Calculated properties

With HSEsol, we obtain for triclinic SrCu15ZnGa8Al7Te32 (P1) a cell volume per atom of 27 Å3/atom.
With HSEsol, we obtain for cubic Mg26SiSe27 (F-43m) a cell volume per atom of 26 Å3/atom.
Calculations on tetragonal Ca5LaCu16Al7 (I4mm) with r2SCAN yield a cell volume per atom of 16 Å3/atom.
Calculations on triclinic Bi4O7 (P-1) with r²SCAN+rVV10 yield a cell volume per atom of 15 Å3/atom. In experiments on Bi4O7 (P-1), the volume is 15.47 Å³/atom (diffraction).